Simulation summary

DFT-LDA predicts that monoclinic ScYCa4Se6 [No. 12] has a volume per atom of 22.9 Å³ per atom.
r²SCAN+D3(BJ) gives normal spinel Al2MgO4 a volume per atom of 9.3 Å³ per atom. Experimentally, it has a volume of 9.87 Å³/atom (diffraction).
PET-OMat-S+D3(BJ) (machine-learned potential) gives AcRhH6 [R-3m] (-3% biaxial strain in the (0001) plane) a volume per atom of 8.9 Å³ per atom.
GGA-PBEsol predicts that tetragonal In3B2As5 [No. 119] has a volume per atom of 21.5 Å³ per atom.
r2SCAN meta-GGA gives Hf3ZrSn2 [P-4m2] (-0.5% biaxial strain in the (001) plane) a volume per atom of 22.3 Å³ per atom.
PET-OMat-S (machine-learned potential) predicts that orthorhombic Sn3Co2Mn [No. 65] (biaxially strained by +1% in the (100) plane) has a volume per atom of 18.3 Å³ per atom.
r²SCAN+D3(BJ) predicts that LiHgI3 [C2/m] has a volume per atom of 36.7 Å³ per atom.
r2SCAN meta-GGA gives hexagonal Bi2Mg2Ba2O [No. 194] a volume per atom of 29.8 Å³ per atom.
HSE06 hybrid DFT predicts that orthorhombic InWO4 [No. 65] (biaxially strained by +1% in the (001) plane) has a volume per atom of 12.1 Å³ per atom.
HSE06 hybrid DFT gives hexagonal Ti3C2V [No. 194] a volume per atom of 12.2 Å³ per atom.
rigid-ion Morse (force field) predicts that SnGeO4 [I-4m2] has a volume per atom of 11.7 Å³ per atom.
SG4 gives Ti5NbC3 [P31m] a volume per atom of 13.0 Å³ per atom.